Task: estimate the DFT-PBEsol result for Cr2MoSi6 (space group #21).
Answer: calculated widest gap near the Fermi level 0.209 eV and calculated gap between filled and empty levels 0.209 eV

Task: estimate the DFT-PBE result for Ge substituting for Al in FeAl2B6 (space group R-3m) (12.5% Ge).
Answer: density of states within about 0.4 eV of the Fermi level 0.217 states/eV per atom, spin polarisation near the Fermi level 26.81 %, net spin moment of the cell 6.951 μB and largest spin moment on one atom 1.664 μB

Q: What does DFT (LDA) give for gallium phosphide(110) (film thickness 3.8 Å)?
A: The electron affinity is 4.0 eV.
Measurements on it find an electron affinity of 3.45 eV (single crystal, (110) face, cleaved surface, approximate preliminary value, photoemission).

Q: What does DFT-PBE give for a neutral missing carbon atom (site 3 of 3) in Ti2Hf2C3N (space group #160) (cell size N_atoms = 32)?
A: The density of states within about 0.4 eV of the Fermi level is 0.242 states/eV per atom.

Task: estimate the HSE06@PBE result for α-cristobalite silica(001) (film thickness 12.4 Å).
Answer: calculated smallest direct gap 5.594 eV
Experiment gives bulk SiO2 (P42/mnm) an optical gap of 8.75 eV (single crystal, 290 K, optical absorption threshold).

Task: estimate the DFT-PBE result for Sc2GaInO6 (space group #8).
Answer: formation energy -2.5 eV/atom

Q: What does DFT-PBEsol give for bcc strontium(311) (film thickness 6.5 Å)?
A: The mean distance to the nearest neighbour is 3.977 Å, the distance between the film's outermost nuclei is 5.407 Å and the shortest distance between two atoms is 3.920 Å.

Q: What does DFT-PBEsol give for a neutral missing potassium atom in SnKP (space group #186) (24-atom cell, μ_i = μ_i(pure element))?
A: The formation energy is 1.7 eV.